Resistivity at 300 K, by material and method

### Pt (Fm-3m)
| source | value | notes |
|---|---|---|
| DFT-r2SCAN | 10.45 μΩ cm | calculated |
| PBEsol with spin–orbit coupling | 9.6 μΩ cm | calculated |
| DFT-PBEsol | 8.256 μΩ cm | calculated |
| lab | 10 μΩ cm | bulk |

### Ca2Cu6P5 (I4/mmm)
| source | value | notes |
|---|---|---|
| DFT-r2SCAN | 39 μΩ cm | calculated |
| lab | 9 μΩ cm | roughly, at room temperature, by a four-probe method, on a polycrystal |

### Ti2GeC MAX phase (P63/mmc)
| source | value | notes |
|---|---|---|
| DFT-PBEsol | 16.1 μΩ cm | calculated |
| DFT-r2SCAN | 18.58 μΩ cm | calculated |
| lab | 30 μΩ cm | 211 MAX phase, 300 K |

### rock-salt ScS (Fm-3m)
| source | value | notes |
|---|---|---|
| DFT-r2SCAN | 34.2 μΩ cm | calculated |
| DFT-PBEsol | 24.64 μΩ cm | calculated |
| phonons alone in r²SCAN, at 300 K | 31.75 μΩ cm | calculated |
| lab | 20 μΩ cm | 300 K |